DFT results

According to HSE, LaCd2SbO6 in R3 has a calculated direct band gap of 3.33 eV and a crystallographic density Dx of 7.14 g/cm³.
According to r²SCAN, Na2Sr(CO3)2 in R3, #146 has a calculated direct band gap of 4.35 eV.
At the r²SCAN level, ilmenite potassium metaantimonate shows a calculated direct band gap of 3.80 eV.
At the HSE level, CuZnTeI in P3m1, #156 shows a calculated direct band gap of 2.33 eV, a crystallographic density Dx of 5.51 g/cm³ and an energy above the convex hull of competing phases of 14 meV per atom.
According to HSE, Cu2ZnSnSe3S in P1, #1 has a calculated direct band gap of 1.02 eV, a crystallographic density Dx of 5.33 g/cm³ and an energy above the convex hull of competing phases of 4 meV per atom. Measurements on Cu2ZnSn(S0.25Se0.75)4 (alloy, kesterite, I-4) find an optical gap of 1.1 eV (film, solar cell absorber, S/(S+Se) ratio by EDS, external quantum efficiency).
At the HSE level, KLiO in P6_3/mmc, #194 shows a calculated direct band gap of 4.18 eV, a crystallographic density Dx of 2.50 g/cm³ and an energy above the convex hull of competing phases of 87 meV per atom.
At the HSE level, Sb2Se2S in P2_1/m, #11 shows a calculated direct band gap of 1.15 eV. Measurements on Sb2Se2S (alloy, Pnma) find a band gap of 1.25 eV (nanostructure, optical absorption).
According to r²SCAN, Ra2PdZrO6 in P-3m1, #164 has a calculated direct band gap of 2.41 eV.
At the HSE level, Pb2(BO3)F in P6_3/m, #176 shows a calculated direct band gap of 4.44 eV and a calculated band gap including spin-orbit coupling of 4.22 eV.
According to HSE, antiperovskite rubidium auride oxide has a calculated direct band gap of 1.12 eV.
According to HSE, LiVIrIn in F-43m has a calculated direct band gap of 1.03 eV.
According to r2SCAN+rVV10, Sr3H3I2Br in Cmme, #67 has a calculated direct band gap of 3.85 eV.
According to HSE, CaCdO2 in R-3m has a calculated direct band gap of 3.92 eV. As measured, Cd0.5Ca0.5O (alloy, Fm-3m) has an optical gap of 2.83 eV.
At the HSE level, BaF2 (barium fluoride) in P-62m, #189 shows a calculated direct band gap of 8.42 eV. Experimentally, BaF2 (fluorite, Fm-3m) has a smallest direct gap of 11.0 eV (single crystal, Γ15-Γ1 interband transition, above exciton peak, reflection spectra).
At the HSE level, Rb2CuRhCl6 in P-3m1, #164 shows a calculated direct band gap of 1.81 eV.
According to HSE, Rb3AuGe4 in Pmmn has a calculated direct band gap of 1.52 eV, a crystallographic density Dx of 4.55 g/cm³ and an energy above the convex hull of competing phases of -73 meV per atom.
According to HSE, zavaritskite (bismuth oxyfluoride) has a calculated direct band gap of 4.51 eV. Experiment gives BiOF (P4/nmm) a band gap of 3.6 eV (matlockite (PbFCl) type).
According to HSE, PdGeS3 in Pmma has a calculated direct band gap of 2.68 eV, a crystallographic density Dx of 3.29 g/cm³ and an energy above the convex hull of competing phases of 9 meV per atom. In experiments on PdGeS3 (monoclinic), the density is 4.298 g/cm³ (X-ray density).
At the HSE level, LiTaF6 (lithium hexafluorotantalate) in R-3, #148 shows a calculated direct band gap of 8.71 eV.
According to HSE, Sr2HfTe4 in Pbam, #55 has a calculated direct band gap of 1.02 eV.
At the HSE level, Ba(N3)2 (barium azide) in C2/m, #12 shows a calculated direct band gap of 4.74 eV, a crystallographic density Dx of 2.90 g/cm³ and an energy above the convex hull of competing phases of 118 meV per atom. In the lab, Ba(N3)2 (P21/m) shows a density of 3.22 g/cm³.
According to HSE, GeAsP in Cmc2_1, #36 has a calculated direct band gap of 2.24 eV.
At the HSE level, ordered Hg0.5Zn0.5I2 in P2_1/m, #11 shows a calculated direct band gap of 2.41 eV and a calculated band gap including spin-orbit coupling of 2.09 eV.
At the HSE level, CdZn3Ti2O8 in C2, #5 shows a calculated direct band gap of 3.87 eV.